First-principles data

DFT (LDA) run on α-SnSe, -2.4% (100) biaxial strain finished: cell volume per atom = 24.8 Å³ per atom; vs measured: unstrained SnSe (Fm-3m): volume 27.27 Å³/atom (diffraction)
DFT (LDA) run on tetragonal Si2CGe (P-4m2) finished: formation enthalpy = 0.30 eV atom⁻¹